B4 Co1 Fe2 Pt1 (Pm, monoclinic); PBEsol; density of states within about 0.2 eV of the Fermi level: 0.519 states/eV per atom; spin polarisation near the Fermi level: -50.29 %; largest spin moment on one atom: 1.067 μB
B1 Co1 W1 (Pnma, orthorhombic); PBE; lattice constant a: 5.731 Å; lattice constant b: 3.253 Å; lattice constant c: 6.619 Å; vs observed: a = 5.745, b = 3.203, c = 6.652 Å (diffraction, on the paper's own axes)
O4 Sc1 Ta1 (P-4m2, tetragonal); PBEsol; density: 7.726 g/cm³; mean distance to the nearest neighbour: 2.015 Å; lattice constant a: 3.484 Å; lattice constant c: 5.134 Å; mean distance from the Sc site to its 4 nearest neighbours: 2.051 Å
Bi1 Na1 O2 (C2/m, monoclinic); LDA; mean electron effective mass: 0.48 m_e
Ba1 Bi1 Cl8 La1 (C2, monoclinic); PBEsol; formation energy: -2.0 eV/atom
O9 Pb3 Ti2 Zr1 (Cmm2, orthorhombic), at 5 GPa; PBE; lowest optical phonon at the zone centre (negative if imaginary): 37.84 cm⁻¹
Ni1 O1 (R-3m, rhombohedral); mBJ; largest spin moment on one atom: 1.717 μB; vs observed: ordered moment = 1.94 μB (for Ni, 2 K, neutron powder diffraction)
O10 Ta3 V1 (Pm, monoclinic), at 20 GPa; r2SCAN; calculated smallest direct gap: 2.167 eV
cubic SrSnO3 (Pm-3m, cubic); MACE-MPA-0 (machine-learned potential); shear modulus (Hill average): 85.53 GPa; Young's modulus (Hill average): 213.1 GPa; elastic constant C11: 273.7 GPa; elastic constant C12: 72.70 GPa; elastic constant C44: 76.78 GPa
Ga3PO7 (R3m); PBEsol; calculated band gap: 3.4 eV
Hg2 O1 (Pn-3m, cubic); PET-OMat-S (machine-learned potential) (remark: without LO-TO splitting); highest zone-center phonon frequency: 315 cm-1
Li2 Na2 Se3 Te1 (P3m1, trigonal); HSE06@PBE; calculated band gap: 0.8 eV
Al3 As1 P2 (I-4m2, tetragonal); GFN1-xTB (tight binding); shear modulus (Hill average): 34.77 GPa; Young's modulus (Hill average): 89.36 GPa; elastic constant C11: 123.7 GPa; elastic constant C12: 30.69 GPa; elastic constant C13: 53.97 GPa; elastic constant C33: 98.60 GPa
Ba1 Gd1 Si4 (Immm, orthorhombic), +1% biaxial strain in the (010) plane; PBEsol; longest distance from Gd to its first shell of neighbours: 3.128 Å; strain normal to the (010) plane: -0.770 %
Ba1 Cl1 I1 (F-43m, cubic); PBE; volume: 42 Å³/atom
Se2 Si1 (I-42d, tetragonal); PBE+D3(BJ); energy relative to the Ibam structure: -14.94 meV/atom
Co2 Fe3 Ni1 (Cmmm, orthorhombic); PET-OMat-S (machine-learned potential) (remark: without LO-TO splitting); highest zone-center phonon frequency: 273 cm-1
alpha-V2O5 (Pmmn), at 1 GPa; LDA (remark: doubtful: it relaxed to a cell whose proportions differ from the given one's by over 8%); calculated smallest direct gap: 1.778 eV; vs observed: V2O5 (Pmmn) at ambient pressure: smallest direct gap = 2.3 eV (powder, diffuse reflectance)
GaSb-I; PBE; bulk modulus: 45 GPa; vs observed: bulk modulus = 56.43 GPa
stannite-type CuZn2GaS4, -1.5% uniaxial strain along [001]; LDA; volume: 18 Å³/atom; vs observed: unstrained CuZn2GaS4 (I-42m): volume = 19.03 Å³/atom (299 K, diffraction)
Ca1 Li1 Mg2 (P4/mmm, tetragonal); MACE-MPA-0 (machine-learned potential); lowest optical phonon at the zone centre (negative if imaginary): 137.5 cm⁻¹
O4 Si1 Ti1 (Cmmm, orthorhombic), +1.5% biaxial strain in the (010) plane, other dimensions held; MS2; calculated smallest direct gap: 1.467 eV
Al1 In4 P5 (R3m, rhombohedral); GFN1-xTB (tight binding); volume: 25 Å³/atom
Ge2 Ru6 Si1 (P-6, hexagonal); PET-OMat-S (machine-learned potential); lowest optical phonon at the zone centre (negative if imaginary): 59.12 cm⁻¹
Hf1 S2 Se2 Zr1 (P-3m1, trigonal), +2% uniaxial strain along [1-100]; PBE (remark: doubtful: the gap is so narrow that the bands may be crossed or inverted); calculated band gap: 0.1 eV
Ga2 In1 O6 Y1 (Cm, monoclinic); GW (G₀W₀@PBE); calculated smallest direct gap: 3.306 eV
zinc blende CuCl, started as R3m; PET-MAD-S 1.6 (machine-learned potential); energy relative to the wurtzite structure: 2.05 meV/atom
Mg4Zn3O7 (Cm), +1.5% uniaxial strain along [001]; PBEsol; lattice constant a: 13.03 Å; lattice constant b: 2.992 Å; lattice constant c: 7.448 Å; density: 5.011 g/cm³; mean distance to the nearest neighbour: 2.110 Å; shortest distance from Mg to its first shell of neighbours: 2.099 Å
Ge1 O6 Sn1 Zn2 (R3, rhombohedral), +1.5% biaxial strain in the (0001) plane; rigid-ion Morse (force field); volume: 11 Å³/atom
Bi2 Ga4 Se6 Te3, two-dimensional (2D) nanosheet; r2SCAN; density of states within about 0.2 eV of the Fermi level: 0.192 states/eV per atom
Cr2 O6 Rb1 Y1 (P4/mmm, tetragonal), spins alternating (100) planes; HSE06; largest spin moment on one atom: 1.790 μB
Ag2 Co9 Cu1 (Pm, monoclinic), +3% shear strain between [100] and [010]; PBEsol; mean distance to the nearest neighbour: 2.412 Å; shortest distance from Cu to its first shell of neighbours: 2.425 Å; longest distance from Cu to its first shell of neighbours: 2.820 Å